{"compound": "wurtzite cadmium sulfide", "space_group": "No. 186", "system": "shear strain of +6.75% between the [0001] and [11̄00] directions", "method": "GGA-PBE", "remark": "without LO-TO splitting", "highest Γ-point phonon frequency [1/cm]": 279, "lab value": "CdS (F-43m): highest zone-centre phonon 246 cm⁻¹ (film, 4.1 nm, 100 K, in situ resonant Raman)"}
{"compound": "C15 Co₂Ti", "space_group": "No. 227", "method": "GGA-PBEsol", "remark": "without LO-TO splitting", "highest Γ-point phonon frequency [1/cm]": 393}
{"compound": "ordered K₀.₅Na₀.₅TaSe₃", "space_group": "No. 123", "method": "SevenNet-l3i5 (machine-learned potential)", "remark": "without LO-TO splitting", "highest Γ-point phonon frequency [1/cm]": 233}
{"compound": "ordered AlP₀.₂₅As₀.₅Sb₀.₂₅", "space_group": "No. 8", "system": "in the Ga₄PAs₂Sb lattice", "method": "GFN1-xTB (tight binding)", "remark": "without LO-TO splitting", "highest Γ-point phonon frequency [1/cm]": 342}
{"compound": "alpha-nickel(II) sulfide", "system": "biaxial ε∥ = +3.6%, (0001) plane", "method": "r²SCAN", "remark": "without LO-TO splitting", "highest Γ-point phonon frequency [1/cm]": 282, "lab value": "unstrained NiS (R3m): highest zone-centre phonon 370 cm⁻¹ (Raman)"}
{"compound": "rutile tin dioxide", "system": "biaxial ε∥ = +0.75%, (110) plane", "method": "rigid-ion Morse (force field)", "remark": "without LO-TO splitting", "highest Γ-point phonon frequency [1/cm]": 845, "lab value": "unstrained SnO2 (rutile, P42/mnm): highest zone-centre phonon 776 cm⁻¹ (B2g Raman)"}
{"compound": "ordered Ta₀.₅Nb₀.₅O₂", "space_group": "No. 109", "method": "PET-OMat-S (machine-learned potential)", "remark": "without LO-TO splitting", "highest Γ-point phonon frequency [1/cm]": 715}
{"compound": "titanium monosilicide (TiSi)", "space_group": "No. 65", "method": "PET-OMAD-S (machine-learned potential)", "remark": "without LO-TO splitting", "highest Γ-point phonon frequency [1/cm]": 369}